Calculated properties

* orthorhombic BaZnOS (barium zinc oxysulfide) (No. 63): r²SCAN lattice constant a 3.966 Å, lattice constant b 12.953 Å, lattice constant c 6.147 Å; vs experimental value: a = 3.962, b = 12.854, c = 6.117 Å (240 K, diffraction, on the paper's own axes)
* C15 V2Zr (No. 227): BLYP lattice constant a 7.426 Å; vs experimental value: a = 7.416 Å (MgCu2 type)